Computed values

Ge, external pressure of 3 GPa by WC => calculated electronic band gap 0.18 eV
orthorhombic Al3NAs2 (space group Imm2, #44) by HSE => calculated electronic band gap 0.46 eV
orthorhombic beryllium zinc selenide (BeZnSe2) (space group Pmn2_1, #31) by evGW@r²SCAN => calculated electronic band gap 3.64 eV
tetragonal Au-Ag compound AuAg4 (space group I4/m, #87), external pressure of 2.5 GPa by HSE => calculated electronic band gap 0.00 eV
monoclinic Al4NP2As (space group Cm, #8) by evGW0@r²SCAN => calculated electronic band gap 1.41 eV
monoclinic Ge6SeS5 (space group Cm, #8) by LDA (remark: doubtful: the gap is so narrow that the bands may be crossed or inverted) => calculated electronic band gap 0.12 eV
tetragonal Cs2TeBr4I2 (space group I4/mmm, #139) by DD-r²SCANH => calculated electronic band gap 3.04 eV [measured: Cs2TeBr4I2 (alloy, Fm-3m): optical gap 1.73 eV (300 K, UV-visible absorption onset)]
TaPtGa (space group F-43m) by DD-r²SCANH => calculated electronic band gap 1.48 eV